Ni3Pt2Cu3 (space group Pmmm) | r2SCAN meta-GGA (remark: metallic, and in good metals electrons carry most of the heat) | bulk modulus divided by modulus of rigidity 2.72 | longitudinal sound velocity 4.85 km/s | v_t 2.41 km/s | average sound velocity 2.71 km/s | θ_D 350 K | κ_ph,min 1.0 W/m·K
NiP2O7 (space group P-1) | r²SCAN+U | Bader volume averaged over Ni sites 8.3 Å3 | Bader volume averaged over P sites 2.8 Å3 | Bader volume averaged over O sites 15.5 Å3
MnWO4 (manganese(II) tungstate) (space group No. 14) | r²SCAN+U | bulk modulus divided by modulus of rigidity 1.93 | longitudinal sound velocity 6.15 km/s | v_t 3.40 km/s | average sound velocity 3.79 km/s | θ_D 498 K | κ_ph,min 1.4 W/m·K
ErW(CN)8·4H2O (space group P4/nmm) | r²SCAN+rVV10 | shear modulus 16.8 GPa | Young modulus 44.0 GPa | Poisson's ratio σ 0.31 | mass density 2.53 g/cm^3 | K 37.8 GPa | universal elastic anisotropy index 2.3
BaMn2O11Ru4 (space group No. 15) | r²SCAN+U | total magnetic moment per atom 0.11 μ_B/atom
CsF2FeHO4P (space group No. 20) | r²SCAN+U | bulk modulus divided by modulus of rigidity 1.87 | longitudinal sound velocity 4.77 km/s | v_t 2.66 km/s | average sound velocity 2.97 km/s | θ_D 364 K | κ_ph,min 0.95 W/m·K
InLaMg2Sn (space group No. 107) | r2SCAN meta-GGA | In 5p electron count per atom (filled states) 3.0 | mean energy of the filled indium 5p states measured from the Fermi level -2.20 eV | Sn 5s electron count per atom (filled states) 1.5 | mean energy of the filled tin 5s states measured from the Fermi level -7.88 eV | Sn 5p electron count per atom (filled states) 3.6 | mean energy of the filled tin 5p states measured from the Fermi level -2.56 eV
Br4CoCs (space group No. 98) | r²SCAN+U+rVV10 shifted to the HSE06 gap | long-wavelength index of refraction 1.79 | electronic dielectric constant 3.20 | 589 nm refractive index 2.06 | long-wavelength Δn 0.039 | optical birefringence at 589 nm 0.219 | E_onset (direct absorption, α = 1/μm) 2.30 eV
F8OOs2 (space group No. 12) | r²SCAN+rVV10 shifted to the HSE06 gap | calculated excess of the optical onset over the energy gap 0.19 eV | E_onset (direct absorption, α = 10/μm) 3.41 eV | α_direct at λ = 589 nm 0.00 per μm | maximum theoretical PV efficiency for a 0.5-micrometer-thick absorber (direct absorption only) 2.2 %
Fe2Na3S4 (space group No. 62) | r²SCAN shifted to the HSE06 gap | calculated excess of the optical onset over the energy gap 0.12 eV | E_onset (direct absorption, α = 10/μm) 2.89 eV | α_direct at λ = 589 nm 0.00 per μm | maximum theoretical PV efficiency for a 0.5-micrometer-thick absorber (direct absorption only) 7.6 %
Co2MoRu (space group No. 123) | r2SCAN meta-GGA | calculated bandgap 0.00 eV
Bi2PtTe (space group No. 62) | r²SCAN+rVV10 | 400–700 nm absorption cross section per volume of a sphere in water in the small-particle limit 11 μm²/μm³ | 700–1350 nm absorption cross section per volume of a sphere in water in the small-particle limit 3.3 μm²/μm³
CrCuS4Zr (space group No. 10) | r2SCAN meta-GGA | average electron effective mass 0.40 m_e
Sc3YZn2 (space group No. 26) | r2SCAN meta-GGA | 400–700 nm absorption cross section per volume of a sphere in water in the small-particle limit 20 μm²/μm³ | 700–1350 nm absorption cross section per volume of a sphere in water in the small-particle limit 4.8 μm²/μm³
Sr2MgMoO6 (strontium magnesium molybdate) (space group No. 14) | HSE06 hybrid DFT | calculated bandgap 3.56 eV; vs expt.: Sr2MgMoO6 (I4/m): band gap 2.7 eV (powder, diffuse reflectance)
Al2Te5 (space group No. 12) | r²SCAN+rVV10 | effective mass of electrons along the crystallographic b axis 0.29 m_e | conduction-band effective mass 12° off the bc-plane normal 0.36 m_e | electron m* at 12° relative to the c axis 2.0 m_e